Compound; Symmetry; Method; Volume [Å³/atom]; lab value
trirutile-type LiV2F6; -; r2SCANh; 11.1; -
Ca1 Ge1 Ni1; Pnma, no. 62; DFT (r2SCAN); 17.8; -
Cl9 K3 P2; P321, no. 150; DFT (PBE); 33.5; -
Li1 Ni2 O6 Te1; P1, no. 1; DFT (r2SCAN); 10.0; -
NiWO4; P2/c; r2SCAN+U; 10.7; volume = 10.65 Å³/atom (diffraction)
cobalt(IV) oxide; R-3m, no. 166; r2SCAN+U; 10.5; CoO2 (Cm): volume = 10.12 Å³/atom (diffraction)
Ag1 Cl2 Cu1; R3m, no. 160; r2SCAN+rVV10; 20.6; -
Ba3 Fe3 O12 Tl2; P1, no. 1; r2SCAN+U; 13.8; -
C1 In1 Nb1 V1; P-3m1, no. 164; DFT (r2SCAN); 14.6; -
Ca2 Mn1 O6 V1; P21/c, no. 14; r2SCAN+U; 10.8; -
Ir3 Li2 Sr1; P6/mmm, no. 191; DFT (r2SCAN); 17.0; -
RbTaF6; P42/mcm; DFT (r2SCAN); 18.5; -